## tetragonal KGaTe2 (I4/mcm, tetragonal)
r²SCAN+rVV10 results
computed bandgap: 0.93 eV

## orthorhombic Ti3Ta3P2 (Fmm2, orthorhombic)
PBE results
V/N: 15.9 Å3/atom

## monoclinic Cu(OH)F (copper hydroxyfluoride) (P2_1, monoclinic)
r²SCAN+rVV10 results
E_f: -1.31 eV per atom

## tetragonal PaF5 (protactinium pentafluoride) (I4/m, tetragonal)
r²SCAN+rVV10 results
density ρ: 6.00 g/cc
energy above the lowest-energy combination of other phases: 12 meV/atom
cohesive energy (E_coh): 5.86 eV per atom
measured: PaF5 (tetragonal, I-42d): density = 6.28 g/cm³

## tetragonal EuBi2O4Cl (P4/mmm, tetragonal)
the free ion's multiplets results
effective paramagnetic moment μ_eff of the isolated f-electron ion at room temperature: 3.1 μ_B

## tetragonal Ga2TeSe2 (I4_1md, tetragonal)
HSEsol results
V/N: 28.1 Å3/atom
measured: volume = 28.26 Å³/atom (diffraction)

## Cs2AgAlF6 (Fm-3m)
r²SCAN0 results
V/N: 16.2 Å3/atom

## orthorhombic TlAgS (Pnma, orthorhombic)
r²SCAN+rVV10 results
V/N: 22.2 Å3/atom

## rhombohedral Mn5RhPd2 (R-3m, rhombohedral)
r2SCAN results
E_f: -0.34 eV per atom

## rhombohedral MgAl2GeO6 (R3, rhombohedral)
HSE06 results
computed bandgap: 6.42 eV

## cubic Ca2BrCl3 (Pn-3m, cubic)
r²SCAN+rVV10 results
magnetization M: 0.00 μB per atom

## orthorhombic ErRhSi (Pnma, orthorhombic)
r2SCAN results
remark: 4f levels left out
computed bandgap: 0.00 eV

## CsBaBiThO6 (F-43m)
r2SCAN results
V/N: 17.2 Å3/atom

## ScPd2Ag (Fm-3m)
PBE results
E_f: -0.62 eV per atom

## anti-Ruddlesden-Popper Ba4Sb2O
HSE06 results
computed bandgap: 1.18 eV

## tetragonal Mn2Ni4AlSb (P4/mmm, tetragonal)
r2SCAN results
E_f: -0.34 eV per atom